DFT results

Task: estimate the GGA-PBE result for ordered MgTe0.5Se0.5 (No. 187).
Answer: second-order elastic constant C33 110.2 GPa, second-order elastic constant C44 17.58 GPa, polycrystalline Poisson's ratio ν (Hill average) 0.305, v_L (polycrystal) 4.333 km/s, transverse sound velocity v_t of the polycrystalline aggregate 2.295 km/s and θ_D from the mean sound velocity 265.4 K

Task: estimate the GGA-PBEsol result for Bi2SbTe3 (No. 164).
Answer: second-order elastic constant C33 47.87 GPa, second-order elastic constant C44 34.65 GPa, polycrystalline Poisson's ratio ν (Hill average) 0.356, v_L (polycrystal) 3.022 km/s, transverse sound velocity v_t of the polycrystalline aggregate 1.428 km/s and θ_D from the mean sound velocity 149.8 K

Q: What does vdW-DF-C09 give for boron nitride (No. 187)?
A: The second-order elastic constant C33 is 68.41 GPa and the second-order elastic constant C44 is 11.94 GPa.

Task: estimate the r²SCAN result for HgCd2Te3 (No. 119).
Answer: second-order elastic constant C33 50.97 GPa, second-order elastic constant C44 19.88 GPa, polycrystalline Poisson's ratio ν (Hill average) 0.344, v_L (polycrystal) 3.054 km/s, transverse sound velocity v_t of the polycrystalline aggregate 1.490 km/s and θ_D from the mean sound velocity 151.8 K

Task: estimate the r²SCAN+rVV10 result for Tl2Te5 (I4/m).
Answer: second-order elastic constant C33 49.50 GPa, second-order elastic constant C44 11.42 GPa, polycrystalline Poisson's ratio ν (Hill average) 0.217, v_L (polycrystal) 2.373 km/s, transverse sound velocity v_t of the polycrystalline aggregate 1.426 km/s and θ_D from the mean sound velocity 143.4 K

When GaN (P63mc) is measured, the C33 is 398 GPa (wurtzite), the C44 is 105 GPa (wurtzite), the Poisson's ratio is 0.18 (single crystal, 298 K), the microindentation hardness is 10.2 GPa (wurtzite), the longitudinal speed of sound is 7.799 km/s (single crystal, average of measured single-crystal elastic constants) and the transverse speed of sound is 4.44 km/s (from the single-crystal elastic constants).
Q: What does AM05 give for gallium(III) nitride?
A: The second-order elastic constant C33 is 376.1 GPa, the second-order elastic constant C44 is 91.76 GPa, the polycrystalline Poisson's ratio ν (Hill average) is 0.256, the Vickers hardness predicted by an empirical model is 16.18 GPa, the v_L (polycrystal) is 7.347 km/s and the transverse sound velocity v_t of the polycrystalline aggregate is 4.208 km/s.

Q: What does PBE+D3(BJ) give for ordered MoS0.5Se1.5 (No. 164)?
A: The second-order elastic constant C33 is 64.79 GPa, the second-order elastic constant C44 is 21.58 GPa and the polycrystalline Poisson's ratio ν (Hill average) is 0.203.

Q: What does revPBE give for ScInN2 (R-3m)?
A: The second-order elastic constant C33 is 330.0 GPa and the second-order elastic constant C44 is 77.02 GPa.

Q: What does GGA-PBEsol give for rubidium hexafluorophosphate (No. 148)?
A: The second-order elastic constant C33 is 34.37 GPa, the second-order elastic constant C44 is 5.05 GPa, the polycrystalline Poisson's ratio ν (Hill average) is 0.279, the v_L (polycrystal) is 2.614 km/s, the transverse sound velocity v_t of the polycrystalline aggregate is 1.447 km/s and the θ_D from the mean sound velocity is 195.4 K.

Task: estimate the r²SCAN result for CaAl2Si2-type Cd2BaAs2.
Answer: second-order elastic constant C33 87.86 GPa, second-order elastic constant C44 26.18 GPa, polycrystalline Poisson's ratio ν (Hill average) 0.255, v_L (polycrystal) 3.843 km/s, transverse sound velocity v_t of the polycrystalline aggregate 2.205 km/s and θ_D from the mean sound velocity 240.8 K

Q: What does GGA-PBE give for Ga6As (No. 166)?
A: The second-order elastic constant C33 is 74.64 GPa, the second-order elastic constant C44 is 27.99 GPa, the polycrystalline Poisson's ratio ν (Hill average) is 0.243, the v_L (polycrystal) is 4.039 km/s, the transverse sound velocity v_t of the polycrystalline aggregate is 2.352 km/s and the θ_D from the mean sound velocity is 268.8 K.

In the lab, ZrB2 (P6/mmm) shows a C33 of 436 GPa (hexagonal), a C44 of 247.5 GPa (single crystal, 300 K), a Poisson's ratio of 0.11 (polycrystal) and a Debye temperature of 910 K.
Task: estimate the GGA-PBEsol result for AlB2-type zirconium diboride (No. 191).
Answer: second-order elastic constant C33 453.7 GPa, second-order elastic constant C44 265.9 GPa, polycrystalline Poisson's ratio ν (Hill average) 0.134, v_L (polycrystal) 9.634 km/s, transverse sound velocity v_t of the polycrystalline aggregate 6.265 km/s and θ_D from the mean sound velocity 946.6 K